First-principles data

| Compound | Space group | System | Functional | Remark | Result | experiment |
|---|---|---|---|---|---|---|
| hexagonal CoTeCl | #194 | - | r²SCAN+rVV10 | - | enthalpy of formation -0.5 eV/atom | - |
| tetragonal NaZn2InSe4 | #82 | - | r2SCAN | - | calculated density 4.64 g/cc; cohesive energy (E_coh) 2.95 eV/atom | - |
| anduoite (ruthenium diarsenide) | - | - | HSE06 | - | calculated bandgap energy 0.9 eV | optical gap 0.8 eV (powder, 295 K, approximate, diffuse reflectance) |
| cubic NiMnO2 | #227 | - | r2SCAN | - | maximum altermagnetic spin splitting 0.08 eV; average altermagnetic (AM) splitting of opposite-spin bands 0.016 eV; stabilization energy of the best altermagnetic state over the best non-altermagnetic state 29.2 meV per magnetic atom | - |
| tetragonal CuPN2 | #131 | - | PBE | - | magnetization M 0.0 μB/atom | - |
| monoclinic EuSiO2(OH)2 | #5 | - | r2SCAN | the magnetic order is undecided | magnetization M 0.9 μB/atom | - |
| orthorhombic potassium tetrafluorocuprate(II) (K2CuF4) | #64 | bands: r2scan | constrained RPA (on r²SCAN's bands without spin) | - | on-site Coulomb repulsion U in the frontier d bands from constrained RPA 3.1 eV; U/W (cRPA, frontier d bands) 6.19; interionic electron-transfer cost normalised to the hopping-induced spread of the orbitals 6.64 | - |
| UAsS | I4/mmm | - | r2SCAN | - | volume per atom 21 Å³/atom | UAsS (P4/nmm): volume 20.18 Å³/atom (diffraction) |
| rhombohedral SrHgO2 | #166 | - | PBE | - | magnetization M 0.0 μB/atom | - |
| low-temperature chromic iodide | - | - | r²SCAN+rVV10 | - | volume per atom 34 Å³/atom | - |
| LaSnSe | P4/nmm | - | r²SCAN+rVV10 | - | volume per atom 28 Å³/atom | - |
| tetragonal Gd2Cu2In | #127 | - | r2SCAN | - | highest magnetic moment on any atom 7.17 μB; magnetization 1.65 T; Fermi-level spin polarization magnitude 4 %; ferromagnetic stabilization energy relative to the lowest competing magnetic order 18 meV per magnetic atom | ordered moment 7 μB (for Gd, 2 K, saturation magnetisation per Gd) |
| rhombohedral CrV(BO3)2 | #148 | - | HSE06 | - | enthalpy of formation -2.6 eV/atom | - |
| trigonal calcium magnesium nitride (CaMg2N2) | #164 | - | HSE06 | - | calculated bandgap energy 3.3 eV | band gap 3.2 eV (trigonal P-3m1, powder, 300 K, diffuse reflectance) |
| monoclinic HgTaNbO6 | #7 | - | HSE06 | - | enthalpy of formation -2.3 eV/atom | - |
| monoclinic lithium metaborate (LiBO2) | #14 | no spin | r²SCAN+rVV10 | - | calculated density 2.31 g/cc; cohesive energy (E_coh) 5.98 eV/atom | LiBO2 (P21/c): density 2.18 g/cm³ |